Computed values

| formula | space group | case | functional | remark | result | measured |
|---|---|---|---|---|---|---|
| wurtzite beryllium monoxide | - | - | PBEsol on HSE06 bands + spin-orbit coupling | - | electron mobility at 300 K (mean over directions) 453.5 cm²/(V s); electron mobility at 300 K (in the basal plane) 445.6 cm²/(V s); electron mobility at 300 K (along c) 469.3 cm²/(V s); electron mobility at 300 K (along the stress) 445.6 cm²/(V s); electron mobility at 300 K (across the stress, on average) 457.5 cm²/(V s) | - |
| BaPd4O8 | R-3m | - | AM05+U | doubtful: a missing or small moment may come from starting with too little spin, or none | density of states within about 0.4 eV of the Fermi level 0.836 states/eV per atom | - |
| lanthanum cobalt carbide (LaCoC2) | No. 38 | - | DFT (PBEsol) | - | volume 13 Å³/atom | - |
| NbS2 (niobium(IV) sulfide) | No. 166 | - | HSE06+D3(BJ) | without LO-TO splitting | highest zone-center phonon frequency 433 cm-1 | NbS2 (3-layer polytype, R3m): highest zone-centre phonon = 450 cm⁻¹ (Raman spectroscopy) |
| L12 TiCo3 | Pm-3m | +0.75% biaxial strain in the (001) plane | LDA (VWN) | - | density of states within about 0.2 eV of the Fermi level 1.531 states/eV per atom; mean Fermi velocity 2.208 10⁵ m/s; largest spin moment on one atom 0.000 μB | - |
| Zr3CuZn2 intermetallic | No. 123 | - | DFT (PBEsol) | - | density 7.408 g/cm³; mean distance to the nearest neighbour 2.824 Å; lattice constant a 3.236 Å; lattice constant c 10.02 Å; mean distance from the Cu site to its 8 nearest neighbours 2.802 Å | - |
| HgTe | F-43m | +2% uniaxial strain along [111] | DFT (PBEsol) | without LO-TO splitting | highest zone-center phonon frequency 107 cm-1 | HgTe (zinc blende, F-43m): highest zone-centre phonon = 116 cm⁻¹ (film, 1.5 K, resonant Raman scattering) |
| hafnium zinc carbide (Hf2ZnC) | No. 194 | - | WC | - | density of states within about 0.2 eV of the Fermi level 0.618 states/eV per atom | - |